{"compound": "ZrRh6Ga", "space_group": "P4/mmm", "method": "r2SCAN meta-GGA", "volume per atom [Å³/atom]": 14.6}
{"compound": "C12H12Se4", "space_group": "C2/m", "system": "at 4.5 GPa", "method": "r²SCAN+D4", "volume per atom [Å³/atom]": 9.8}
{"compound": "Cs2PbCrCl6", "space_group": "Fm-3m", "system": "no spin", "method": "r2SCAN meta-GGA", "volume per atom [Å³/atom]": 29.1}
{"compound": "Mg3Zn3Se5Te", "space_group": "P3m1", "method": "SevenNet-l3i5 (machine-learned potential)", "volume per atom [Å³/atom]": 26.5}
{"compound": "Sc2CrAuC", "space_group": "Cmmm", "system": "spins parallel", "method": "r2SCAN meta-GGA", "remark": "doubtful", "volume per atom [Å³/atom]": 16.1}
{"compound": "ZrCoGe", "space_group": "Pnma", "system": "+0.5% biaxial strain in the (001) plane", "method": "HSE06 hybrid DFT", "volume per atom [Å³/atom]": 15.3}
{"compound": "C2H12B2N2", "space_group": "P2_1/c", "method": "PET-MAD-S 1.6+D3(BJ) (machine-learned potential)", "volume per atom [Å³/atom]": 7.3, "experiment": "volume 7.55 Å³/atom (100 K, diffraction)"}
{"compound": "La5ZnPb3", "space_group": "P63/mcm", "system": "-1.6% biaxial strain in the (0001) plane", "method": "DFT (PBEsol)", "volume per atom [Å³/atom]": 30.1}
{"compound": "AuSn4P2", "space_group": "C2/m", "method": "SevenNet-0 (machine-learned potential)", "volume per atom [Å³/atom]": 24.8}
{"compound": "Ta2NbB6", "space_group": "R-3m", "method": "rMS-RPBEl", "volume per atom [Å³/atom]": 9.2}
{"compound": "CdHg7S6Se2", "space_group": "P3m1", "method": "r2SCAN meta-GGA", "volume per atom [Å³/atom]": 26.9}
{"compound": "ZrW2MoC4", "space_group": "C2/m", "method": "r2SCAN meta-GGA", "volume per atom [Å³/atom]": 11.0}